{"formula": "BaSrHfNbO6", "sg": "I-4m2", "xc": "DFT (PBE)", "average volume per atom [Å³/atom]": 14.1}
{"formula": "Sn3CdS4", "sg": "R-3m", "xc": "DFT (PBE)", "remark": "doubtful: the gap is so narrow that the bands may be crossed or inverted", "calculated minimum direct band gap [eV]": 0.089}
{"formula": "Pd3PtSiGe3", "sg": "Pm", "xc": "DFT (PBEsol)", "DOS within ~0.2 eV of EF [states/eV per atom]": 0.265}
{"formula": "ScGaAl6N8", "sg": "Pm", "xc": "PET-OMAD-S (machine-learned potential)", "lowest zone-centre optic mode frequency (negative when imaginary) [cm⁻¹]": 126.5}
{"formula": "tetragonal Cu2BaS2", "case": "under uniaxial strain of -1% in the [100] direction", "xc": "PBE+D3", "lowest zone-centre optic mode frequency (negative when imaginary) [cm⁻¹]": 74.06}
{"formula": "BeCd2Se3", "sg": "P3m1", "xc": "DFT (PBEsol)", "elastic modulus C13 [GPa]": 41.47, "elastic modulus C33 [GPa]": 117.3, "elastic modulus C44 [GPa]": 16.29, "isotropic Poisson ratio (VRH)": 0.352, "vL (polycrystal) [km s⁻¹]": 3.880, "transverse wave speed cT in a polycrystalline solid [km s⁻¹]": 1.855}
{"formula": "ScAlIn2O6", "sg": "R3", "case": "-1.5% uniaxial strain along [0001]", "xc": "DFT (PBEsol)", "mean strain normal to the load axis [%]": 0.349}
{"formula": "GeSb2Te4", "sg": "I-4m2", "xc": "DFT (PBEsol)", "formation energy [eV atom⁻¹]": -0.01, "expt.": "GeSb2Te4 (layered tetradymite-like, R-3m): formation enthalpy = -79.14 kJ/mol (298 K, silver-saturated, extrapolated from 455-505 K, EMF of galvanic cells)"}
{"formula": "Ba2PTaO6", "sg": "P4/mmm", "xc": "DFT-LDA", "average volume per atom [Å³/atom]": 13.1}
{"formula": "In6N5P", "sg": "P3m1", "xc": "DFT (PBEsol)", "average volume per atom [Å³/atom]": 16.9}
{"formula": "SnCu2GeO4", "sg": "P-3m1", "xc": "DFT (PBE)", "formation energy [eV atom⁻¹]": -0.83}
{"formula": "ZrTiN2", "sg": "R-3m", "case": "-1.6% biaxial strain in the (0001) plane", "xc": "DFT (PBEsol)", "out-of-plane strain ε⊥ for the (0001) orientation [%]": 1.395}
{"formula": "ordered PdGe0.25Si0.75", "sg": "Pm", "xc": "DFT (PBEsol)", "average volume per atom [Å³/atom]": 15.1}
{"formula": "rhombohedral perovskite LaGaO3", "xc": "r2SCAN meta-GGA", "calculated minimum direct band gap [eV]": 4.174, "expt.": "LaGaO3 (Pnma): band gap = 4.4 eV"}
{"formula": "SnCs4S4", "sg": "P-43m", "case": "under uniaxial strain of +1.5% in the [110] direction", "xc": "HSE06@PBE", "calculated E_gap [eV]": 3.18}
{"formula": "Cr2Ca2O5", "sg": "Pbam", "case": "-2% biaxial strain parallel to (001)", "xc": "DFT (PBEsol)", "remark": "not the ground state", "max. atomic spin moment ms [μB]": 2.148, "E_strain [meV atom⁻¹]": 4.958, "mean biaxial stress (tension positive) [GPa]": -3.783}
{"formula": "Pt3Ti3Ge2Si", "sg": "I-4m2", "case": "+3% biaxial strain parallel to (001)", "xc": "DFT (PBE)", "a-axis length [Å]": 4.337, "cell parameter along the c axis [Å]": 17.27, "ρ [g/cm3]": 9.220, "nearest-neighbor distance averaged over all atoms [Å]": 2.594, "d_min(Ti–first shell) [Å]": 2.574, "longest Ti–X distance (X = first-shell neighbor) [Å]": 2.618}
{"formula": "Zn5Se2Te3", "sg": "Cm", "xc": "PET-OMAD-S (machine-learned potential)", "formation energy [eV atom⁻¹]": -0.50}
{"formula": "Sc2YLaO6", "sg": "P4/mmm", "xc": "DFT (PBEsol)", "remark": "without LO-TO splitting", "maximum zone-center phonon frequency (no LO-TO splitting) [cm⁻¹]": 796}
{"formula": "ZnCr2O4", "sg": "I41/amd", "xc": "PBEsol+U", "max. atomic spin moment ms [μB]": 2.772}
{"formula": "Hf4CN2", "sg": "Cmme", "case": "+0.8% biaxial strain parallel to (001)", "xc": "DFT (PBEsol)", "average volume per atom [Å³/atom]": 13.4}
{"formula": "CoAl2", "sg": "P-3m1", "xc": "EAM (force field)", "remark": "doubtful: it relaxed to a cell whose proportions differ from the given one's by over 8%; without LO-TO splitting", "maximum zone-center phonon frequency (no LO-TO splitting) [cm⁻¹]": 291}
{"formula": "wurtzite ZnS", "case": "+1.5% biaxial strain parallel to (10-10)", "xc": "DFT (PBEsol)", "calculated minimum direct band gap [eV]": 1.972, "expt.": "unstrained ZnS (2H, P63mc): band gap = 3.91 eV (2 K, gap at Gamma)"}
{"formula": "Pt3Ta", "sg": "Pmmn", "case": "-2% biaxial strain parallel to (001)", "xc": "DFT (PBEsol)", "average volume per atom [Å³/atom]": 15.0, "expt.": "unstrained Pt3Ta (Pmmn): volume = 15.39 Å³/atom (diffraction)"}